Computed values

r²SCAN run on Si (Ia-3), +5.4% shear strain between [001] and [110] finished: energy relative to the unstrained cell = 12.30 meV/atom, shear stress = 3.993 GPa
r²SCAN run on trigonal GaAl2N3 (P-3m1), at 8 gigapascals finished: lowest optical phonon at the zone centre (negative if imaginary) = 183.5 cm⁻¹, mean lattice thermal conductivity at 300 K = 30.19 W/(m K), lattice thermal conductivity across the c axis at 300 K = 31.82 W/(m K), lattice thermal conductivity along the c axis at 300 K = 26.93 W/(m K), mean lattice thermal conductivity at 300 K with a single isotope of each element = 30.46 W/(m K)
GFN1-xTB (tight binding) run on rhombohedral In3Ga4P4As3 (R3m) finished: bulk modulus = 64 GPa
r2SCAN+rVV10 run on monoclinic PtPdTe4 (P21/c) finished: volume = 24.2 Å³ per atom
PBEsol run on monoclinic BiSbGeO5 (Cm), uniaxial [001] strain of +2.4% (remark: without LO-TO splitting) finished: highest zone-center phonon = 840 cm⁻¹
PET-OMAD-S (machine-learned potential) run on chalcopyrite CuInTe2, uniaxial [100] strain of -1% finished: volume = 29.7 Å³ per atom; vs experiment: unstrained CuInTe2 (I-42d): volume 29.33 Å³/atom (diffraction)
PBEsol run on VWCN (R-3m) finished: bulk modulus = 315 GPa
r2SCAN+SOC run on trigonal La3GeTe2 (P-3m1) finished: density of states within about 0.2 eV of the Fermi level = 0.401 states/eV per atom
WC run on trigonal RbLiPdF6 (P312) (remark: doubtful: it includes the strain energy of another functional's geometry) finished: formation energy = -2.12 eV per atom
LDA run on monoclinic In4TeSeS2 (Cm) finished: volume = 28.1 Å³ per atom
r2SCAN+D3(BJ) run on YPSe4 (P-1), at 0.5 GPa (remark: without LO-TO splitting) finished: highest zone-center phonon = 476 cm⁻¹
HSE06 run on monoclinic SnSi4Ge2C (Pm), (001) plane strained biaxially by +2% finished: volume = 20.0 Å³ per atom
PBEsol run on trigonal Hg6S2Se3Te (P3m1) finished: elastic constant C44 = 11.68 GPa, Poisson's ratio (Hill average) = 0.376, longitudinal speed of sound in a polycrystal = 2.962 km/s, transverse speed of sound in a polycrystal = 1.321 km/s, elastic Debye temperature = 145.2 K
r²SCAN run on cubic WN2 (Fd-3m) finished: volume = 25.6 Å³ per atom; vs experiment: WN2 (R-3m): volume 13.18 Å³/atom (diffraction)
PET-MAD-S 1.6 (machine-learned potential) run on NaCuZnSnSe4 (I-4) finished: elastic constant C44 = 18.59 GPa, Poisson's ratio (Hill average) = 0.371, longitudinal speed of sound in a polycrystal = 3.675 km/s, transverse speed of sound in a polycrystal = 1.665 km/s, elastic Debye temperature = 189.5 K
MACE-MPA-0 (machine-learned potential) run on orthorhombic NiSi (Pnma), uniaxial [010] strain of +2.25% finished: energy relative to the unstrained cell = 1.016 meV/atom, uniaxial stress, positive in tension = 1.160 GPa
r²SCAN run on tetragonal BaMnGa2Ge (P4/mmm), (100) plane strained biaxially by -1.2% finished: lowest optical phonon at the zone centre (negative if imaginary) = 102.4 cm⁻¹
MS-PBEl run on HfSe (P63/mmc) finished: calculated band gap = 0.00 eV
PBEsol run on tetragonal KCo2P2 (I4/mmm) (remark: without LO-TO splitting) finished: highest zone-center phonon = 404 cm⁻¹
mBEEF run on Pb2Sn2Se2STe (Pmmm) finished: volume = 28.9 Å³ per atom
HSE06 run on rhombohedral Ta4Cr (R-3m) finished: formation energy = 0.23 eV per atom
r²SCAN run on monoclinic SrGa4O7 (C2/c), uniaxial [001] strain of +1.6% finished: volume = 14.3 Å³ per atom; vs experiment: unstrained SrGa4O7 (C2/c): volume 14.11 Å³/atom (diffraction)
r²SCAN run on tetragonal CuHg2AlS4 (I-4) finished: electron effective mass = 0.10 electron masses
PET-OMat-S (machine-learned potential) run on orthorhombic TiWRu2 (Cmcm) finished: lowest optical phonon at the zone centre (negative if imaginary) = 78.24 cm⁻¹
PBEsol run on hexagonal LuInGa (P-6m2) finished: transverse speed of sound in a polycrystal = 1.968 km/s, elastic Debye temperature = 236.9 K
HSEsol+SOC run on hexagonal NaGeSb (P63mc), ε_biax = +2% in the (0001) plane, all other strains zero finished: calculated smallest direct gap = 0.554 eV, energy relative to the unstrained cell = 6.533 meV/atom, mean in-plane stress, positive in tension = 1.830 GPa
HSE03 run on rhombohedral Sn3Te4 (R-3m) finished: density of states within about 0.2 eV of the Fermi level = 0.538 states/eV per atom
HSE06 run on tetragonal Ca3SbBrCl2 (P4/mmm) finished: calculated smallest direct gap = 2.581 eV
GAM run on tetragonal In2Ga2BAs5 (I-4m2), uniaxial [110] strain of +1.5% finished: energy relative to the unstrained cell = 1.027 meV/atom, uniaxial stress, positive in tension = 0.995 GPa
r²SCAN run on orthorhombic Ti2HfN3 (Immm) finished: electron-phonon coupling constant λ = 0.860, electrons' mean free path at 300 K = 3.146 nm
HSE06+D3(BJ) run on trigonal HfTi3S3Se5 (P3m1) finished: bulk modulus = 47 GPa
PBEsol run on trigonal CsRb2ScP2O8 (P-3m1) finished: elastic constant C33 = 70.26 GPa, elastic constant C44 = 27.74 GPa, Poisson's ratio (Hill average) = 0.281, longitudinal speed of sound in a polycrystal = 5.186 km/s, transverse speed of sound in a polycrystal = 2.864 km/s, elastic Debye temperature = 382.7 K